According to DD-RSH-CAM, molybdenum at the zirconium position (Mo_Zr) in orthorhombic ZrSrO3 (Pnma, no. 62) (with 25% molybdenum) has a computed HOMO-LUMO gap of 2.672 eV and a net spin magnetisation per cell of 2 μB.
According to HSE06, Na substituting for Rb in Rb2MnSe2 (Ibam) (1 in 12) (remark: not the ground state) has an a-axis length of 7.317 Å, a cell length b of 13.73 Å, a c lattice constant of 6.683 Å, an avg. dopant–NN distance (10 neighbors) of 3.612 Å and a change in cell volume per atom of -1.532 %.
At the PBEsol level, Y2CrMnO6 (P21/c) (remark: not the ground state) shows a net magnetization of 0.70 μB per atom.
According to PET-MAD-S 1.6 (machine-learned potential), tetragonal LuLiF4 (I41/a, no. 88) has a formation energy of -4.04 eV/atom.
According to PET-OMat-S (machine-learned potential), arsenic at the silicon position (As_Si) in rhombohedral Sc2SiTe (R-3m, no. 166) (1/7 substitution) has a substitution energy E_sub of -1.75 eV.
At the PBEsol level, tetragonal ordered Cs0.5Rb0.5HCl2 (I422, no. 97) shows a K0 of 13 GPa.
At the BEEF-vdW level, the (11-20) face of hexagonal ScPo (P63/mmc, no. 194) (4.0 Å slab) shows a computed band gap Eg of 0.00 eV.
According to optPBE-vdW, rhombohedral CuPt3 (R-3m, no. 166) (remark: doubtful: it includes the strain energy of another functional's geometry) has a formation energy of -0.06 eV/atom.
At the PBEsol level, tetragonal Pb2Co25 (I4/mmm, no. 139) (middle impurity pair) shows a DOS near EF (about ±0.4 eV) of 1.050 states/eV per atom, a DOS spin polarization near EF of -55.08 % and a maximum site-projected spin moment of 1.710 μB.
At the r²SCAN+rVV10 level, a neutral aluminum-on-tin antisite defect (Al_Sn) in orthorhombic SnAl2Sr3Ge (Imm2, no. 44) (calculated in a cell of 35 atoms) shows a DOS near EF (about ±0.4 eV) of 0.288 states/eV per atom.
At the rVV10 level, the neutral vacancy (V_I) (site 3 of 4) in monoclinic I (C2, no. 5) (calculated in a cell of 24 atoms) shows a computed largest eigenvalue gap in the neighborhood of the Fermi level of 0.831 eV and a computed HOMO-LUMO gap of 0.000 eV. Experimentally, undoped I (Cmce) has a band gap of 1.3 eV.
According to HSE06, tetragonal ordered Mg2Hf0.75Zr0.25Pb (I4/mmm, no. 139) has a formation energy of -0.07 eV/atom.
At the rMGGAC level, VMo4 (C2/m) shows a DOS near EF (about ±0.2 eV) of 0.503 states/eV per atom.
At the r²SCAN+SOC level, the (10-10) face of hexagonal Zn6Pt3Ba2 (P-62m, no. 189) (20.3 Å slab) shows a DOS near EF (about ±0.2 eV) of 0.412 states/eV per atom.
According to AM05, a neutral phosphorus-on-iridium antisite defect (P_Ir) in cubic IrPTe (P213, no. 198) (relative to the pure elements, supercell of 24 atoms) (remark: doubtful: it includes the strain energy of another functional's geometry) has a defect formation enthalpy ΔHf of 2.79 eV.
At the optB86b-vdW level, tetragonal RuNiCaGe2 (I-4m2, no. 119) shows a computed band gap Eg of 0.00 eV.